DFT results

According to vdW-DF-cx, AuCu₄Sn (space group F4̄3m) has a density of states within about 0.2 eV of the Fermi energy of 0.357 states/eV per atom.
According to DFT-PBEsol, TiCrRu5Ir (space group Amm2) (at 8 GPa) (remark: without LO-TO splitting) has a highest Γ-point phonon frequency of 263 cm^-1.
At the DFT (r2SCAN) level, Ti₂TaCd (space group Fm3̄m) (remark: doubtful: two programs disagree under PBEsol) shows an electron-phonon mass enhancement parameter λ of 0.811.
According to r2SCAN+SOC, Ag2InAlTe4 (space group I-4) (remark: doubtful: it includes the strain energy of another functional's geometry) has a formation enthalpy of -0.40 eV atom⁻¹.
At the DFT-PBEsol level, θ-MnN (space group I4/mmm) (-3% uniaxial strain along [110]) shows a density of states within about 0.4 eV of the Fermi energy of 0.586 states/eV per atom, a maximum zone-centre vibrational frequency of the computational cell of 521.9 cm^-1, a largest single-site spin moment (m_max) of 2.689 μ_B, a ΔE vs. the undeformed cell of 10.50 meV atom⁻¹ and a uniaxial tensile stress (negative in compression) of -14.03 GPa. Experimentally, unstrained MnN (theta-MnN, tetragonally distorted NaCl type, I4/mmm) has an ordered moment of 3.3 μB (for Mn, 300 K, neutron powder diffraction).
At the PET-OMAD-S (machine-learned potential) level, ZnO (space group F4̄3m) (-2.4% uniaxial strain along [001]) shows a wavenumber of the lowest-lying optical phonon at the Brillouin zone centre (negative if imaginary) of 371.7 cm^-1.
According to PBEsol+SOC, BaMnZnF₆ (space group P312) has a largest single-site spin moment (m_max) of 4.549 μ_B and a maximum magnitude of the site-projected orbital moment of 0.000 μ_B.
According to DFT (LDA), MgZrNi2 (space group P4/mmm) has a volume of 14.8 Å³/atom.
According to HSE03, Co2NiAl (space group P4/mmm) (-3% uniaxial strain along [110]) (remark: without LO-TO splitting) has a highest Γ-point phonon frequency of 363 cm^-1.
According to rVV10, SbO₂At (space group Cmcm) (+2% biaxial strain in the (001) plane, other dimensions held) has a ΔE vs. the undeformed cell of 7.757 meV atom⁻¹ and a mean in-plane normal stress in the tension-positive convention of 2.721 GPa.
At the rVV10 level, CdP₂ (space group P3̄m1) shows a formation enthalpy of 0.07 eV atom⁻¹.
According to r2SCAN+D3(BJ), HfSnSe2Te2 (space group P-3m1) (-1.2% uniaxial strain along [0001]) has a lattice parameter along the a axis of 3.895 Å, a unit cell dimension c of 12.82 Å, a mass density of 7.002 g/cc, a mean NN distance of 2.800 Å, a smallest first-neighbour distance of hafnium of 2.867 Å and a longest Hf bond length in the first coordination shell of 2.867 Å.
According to WC, SrAlGaB₂O₇ (space group R3) has a conduction-band effective mass of 0.56 m_0.
At the rev-vdW-DF2 level, PdPtAuCu₂ (space group Cm) shows a volume of 14.5 Å³/atom.
According to hybrid DFT (HSE06), MgHg₂Zn₃Te₆ (space group P3m1) has a calculated band gap of 1.14 eV.
According to r2SCAN+rVV10, Mg2Sc2Cu (space group I4/mmm) (-1.5% uniaxial strain along [100], other dimensions held) has a density of states within about 0.2 eV of the Fermi energy of 0.650 states/eV per atom.
At the DFT (r2SCAN) level, BaAuGe₃ (space group I4mm) (on the lattice of BaIrGe3) shows a room-temperature resistivity of 15.5 μΩ cm.
At the MACE-MPA-0 (machine-learned potential) level, Mn₂AlPd₉ (space group P3̄m1) shows a G_H of 53.91 GPa, an E_VRH of 143.6 GPa, a maximum zone-centre vibrational frequency of the computational cell of 209.4 cm^-1, a mixing enthalpy with respect to Pm3̄m MnPd₃ and Pm3̄m AlPd₃ of -2.817 meV atom⁻¹, a ν_VRH of 0.332 and a v_L (polycrystal) of 4.647 km s⁻¹.
According to DFT (r2SCAN), Sr₂OIBr (space group Ima2) (+0.75% biaxial strain in the (100) plane) (remark: without LO-TO splitting) has a highest Γ-point phonon frequency of 471 cm^-1.
At the SevenNet-l3i5 (machine-learned potential) level, ordered AlP₀.₅Sb₀.₅ (space group R3m) (at 2 GPa) shows a volume of 24.4 Å³/atom.
According to DFT-PBEsol, Bi2Te3 (space group P21/m) has a volume of 35.3 Å³/atom. Experimentally, Bi2Te3 (R-3m) has a volume of 33.87 Å³/atom (diffraction).
At the DFT-PBEsol level, ZrTaP (space group P-62m) shows a compression modulus of 195 GPa.
At the hybrid DFT (HSE06) level, Mg₃Al₂O₆ (space group R3m) shows a calculated band gap of 5.42 eV.
At the hybrid DFT (HSE06) level, Zn2Cd3SeS4 (space group Cm) shows a calculated band gap of 2.26 eV.